DFT results

formula; symmetry; system; method; remark; result; experimental value
monoclinic Ga2Si2O7; C2/c, no. 15; -; TPSS; doubtful; hole effective mass (harmonic mean over directions) 3.881 m_0; -
cubic Sr2InTaO6; Fm-3m, no. 225; -; DFT-PBEsol; -; "density 6.958 g/cc; ⟨dNN⟩ 2.161 Å; a 8.149 Å; average distance from the In site to its 6 nearest neighbors 2.112 Å"; a = 8.212 Å (diffraction)
cubic Hf3VC4; Pm-3m, no. 221; -; SevenNet-0 (machine-learned potential); -; average volume per atom 12 Å3/atom; -
hexagonal SrTiO3; P6_3/mmc, no. 194; +2.4% biaxial strain in the (0001) plane; DFT-PBE; -; effective mass of electrons 0.67 m_0; SrTiO3 (phase not stated): electron mass 4.9 m_e (5.3e+20 carriers per cm³, 4.2 K, density-of-states, all ellipsoids, n-type hydrogen-reduced, magnetic susceptibility)